rhombohedral Na2TaBiO6 (R3)
functional: v2-sregTM
calculated smallest direct gap: 1.978 eV

Sc7GaN8 (Cmmm)
functional: HSE06 hybrid DFT
calculated smallest direct gap: 1.328 eV

InGa5P6 (P31m), on the lattice of InGa5As6
functional: HSE06 hybrid DFT
calculated smallest direct gap: 1.505 eV

rhombohedral rubidium hexachlorozirconate (R-3), (11-20) biaxial strain, ε = +2.4%
functional: HSE06+D3(BJ)
calculated smallest direct gap: 4.866 eV
energy relative to the unstrained cell: 3.094 meV/atom
mean in-plane stress, positive in tension: 0.709 GPa

monoclinic NaTlIn2Cl4 (P2/m)
functional: DFT-LDA
calculated smallest direct gap: 1.448 eV

trigonal Hf4TiS6Se4 (P3m1), uniaxial [1-100] strain of +1%, laterally clamped
functional: CAM-B3LYP
calculated smallest direct gap: 3.452 eV

orthorhombic rubidium iodate (Pmn2_1)
functional: SCAN
calculated smallest direct gap: 3.200 eV
measured: RbIO3 (R3m): optical gap = 4.0 eV (at an unstated temperature)

rhombohedral B2PSb (R3m), uniaxial strain ∥ [11-20]: +1%
functional: DFT (PBEsol)
remark: doubtful: the gap is so narrow that the bands may be crossed or inverted
calculated smallest direct gap: 0.917 eV